DFT results

[MACE-MPA-0 (machine-learned potential)] CuMnZrS₄ (space group Imma), Te_S center (next to 1 Cu, 1 Mn and 2 Zr), on 1 of 16 sublattice sites: substitution energy = 1.2 eV
[GGA-PBEsol] Ag₃Cu₂ (space group R3̄m), Mg_Ag center (next to 12 Ag), on 1 of 21 sublattice sites: substitution energy = -0.6 eV
[HISS] V4WIr5 (space group P4/mmm): DOS within ~0.2 eV of E_F = 0.660 states/eV per atom
[GGA-PBEsol] Sc₆ZnSe₅ (space group C2/m): cell volume per atom = 20 Å^3/atom
[rVV10] strontium hydride iodide (space group P4/nmm): cell volume per atom = 26 Å^3/atom; vs experiment: volume = 26.91 Å³/atom (diffraction)
[r²SCAN] K2TiBrCl5 (space group I4mm) (remark: doubtful): hole effective mass (harmonic mean over directions) = 1.178 m0
[LDA] In₅Sn (space group R32), (101̄0) surface plane, 8.2 Å thick film: computed bandgap = 0.0 eV
[r²SCAN+rVV10] SrV₃O₇ (space group Pmmn): maximum local spin moment = 0.779 μB
[GGA-PBEsol] InBi (space group P4/nmm), Re substituting for In, 25% Re: mean dopant-site bond length (CN = 12) = 3.360 Å, ΔV/V (per-atom volumes) = -8.814 %
[LDA] gamma′-gallium monoselenide, sheet, N = 3 layers: computed minimum vertical band gap = 1.065 eV; vs experiment: bulk GaSe (phase not stated): smallest direct gap = 2.13 eV (single crystal, 10 K, direct, at zone centre, n=1 exciton energy plus binding energy, excitonic reflection spectrum)
[r²SCAN+SOC] BaRu2Ge2 (space group Fddd), neutral Ru-on-Ge antisite, 30-atom cell: DOS within ~0.4 eV of E_F = 0.438 states/eV per atom
[HSE06] CdZnS₂ (space group Pmm2): computed widest gap in the density of states around E_F = 2.510 eV, computed energy of the lowest unoccupied state relative to the highest occupied state = 2.510 eV
[rev-vdW-DF2] Sc₈P₃Te₃S (space group R3̄m), Sᵢ⁰ center, 30 atoms/cell: DOS within ~0.4 eV of E_F = 0.500 states/eV per atom
[HSE06] Co₂AlSi₂ (space group P3̄m1), Sn_Si center, on 1 of 18 sublattice sites (remark: doubtful: it includes the strain energy of another functional's geometry): substitution energy = 1.6 eV
[PBEsol+SOC] GdCuGe (space group P6₃/mmc), (112̄0) surface plane, 4.2 Å thick film (remark: doubtful): DOS within ~0.2 eV of E_F = 0.347 states/eV per atom
[r²SCAN+D3(BJ)-ATM] Ba2Ru7O18 (space group P-1), Sn substituting for Ru (site 4 of 4), 1 in 7 (remark: doubtful): DOS within ~0.4 eV of E_F = 0.281 states/eV per atom, maximum local spin moment = 1.420 μB
[r²SCAN] In2Ga3As4Sb (space group I-4m2), (100) surface, 6.3 Å film (remark: doubtful): work function φ = 4.6 eV
[MACE-MPA-0 (machine-learned potential)] HgSnAs₂ (space group I4̄2d), In_Sn center, on 1 of 8 sublattice sites: substitution energy = -0.2 eV
[GGA-PBEsol] RhAl₂Cu₂ (space group P4/m): unit-cell parameter a = 6.209 Å, lattice parameter c = 3.325 Å, crystal density = 7.358 g/cm3, mean nearest-neighbor separation = 2.539 Å, mean Rh–neighbor distance (12 nearest neighbors) = 2.647 Å
[SCAN+rVV10] MgZnSi₂P₄ (space group I4̄): formation energy from the elements = -0.4 eV/atom
[r²SCAN] Hf₄Pt₃Au (space group Pm), Hg_Au center, on 1 of 4 sublattice sites: substitution energy = 1.2 eV
[EAM (force field)] PdFe₃CuNi₂ (space group P1): bulk modulus B = 143 GPa
[r²SCAN+D4] AgBi2O3F (space group P21/m), (010) surface, 7.1 Å film: IP = 5.1 eV
[LDA] Ni2AuIn (space group I-4m2), (100) surface, 7.6 Å film: work function φ = 4.6 eV